DFT results

| compound | space group | theory | V/N [A^3/atom] | experiment |
|---|---|---|---|---|
| orthorhombic Ti$_2$Pd$_3$ | Cmcm, no. 63 | PBE | 15.7 | volume = 15.33 Å³/atom (diffraction) |
| tetragonal GeSiO$_4$ | I$\bar{4}$, no. 82 | PBEsol | 15.4 | - |
| orthorhombic Li$_2$Mg | Cmcm, no. 63 | MEAM (force field) | 20.7 | - |
| tetragonal BaCdPbO$_4$ | I4mm, no. 107 | SevenNet-l3i5 (machine-learned potential) | 17.1 | - |